Computed values

## berndtite (SnS<sub>2</sub>) (space group P-3m1), -1.5% (0001) biaxial strain, out-of-plane dimension fixed
PET-OMAD-S+D3(BJ) (machine-learned potential) results
strain energy: 5.208 meV per atom
direction-averaged in-plane stress σ<sub>ip</sub> (positive for tension): -2.735 GPa

## NiCuSn<sub>2</sub> (space group P-3m1)
MACE-MPA-0 (machine-learned potential) results
formation energy per atom: -0.14 eV per atom

## B3 AlP, ε = +2.4% along [001], all other strain components zero
GW (G0W0 from PBE) results
calculated lowest direct band-gap energy E<sub>dir</sub>: 3.960 eV
experimental value: unstrained AlP (zincblende, F-43m): smallest direct gap 3.63 eV (at zone centre, extrapolated to 0 K)

## hcp Y, -0.75% equibiaxial strain in (11-20)
PBEsol results
a-axis lattice constant: 3.582 Å
c-axis lattice parameter: 5.555 Å
ρ: 4.754 g cm⁻³
mean nearest-neighbor separation: 3.466 Å
minimum distance from Y to its nearest neighbors: 3.466 Å
distance from yttrium to the furthest atom in its first coordination sphere: 3.615 Å
experimental value: unstrained Y (hcp, P63/mmc): a = 3.65, c = 5.741 Å (298 K), density 4.5 g/cm³ (293 K)

## rock-salt CaS (space group Fm-3m), at a pressure of 1 GPa
GW (G0W0 from PBE) results
calculated band-gap energy: 3.98 eV
experimental value: CaS (Fm-3m) at ambient pressure: band gap 4.41 eV

## Al<sub>4</sub>PAs<sub>3</sub> (space group I-42m)
PBE results
formation energy per atom: -0.52 eV per atom

## face-centered cubic Pt, at a pressure of 10 GPa
LDA results
mean atomic volume: 14.4 Å3/atom
experimental value: Pt (Fm-3m) at ambient pressure: volume 15.08 Å³/atom (diffraction)

## TlBiS<sub>2</sub> (space group R-3m)
r2SCAN results
mean atomic volume: 27.2 Å3/atom
experimental value: volume 26.59 Å³/atom (295 K, diffraction)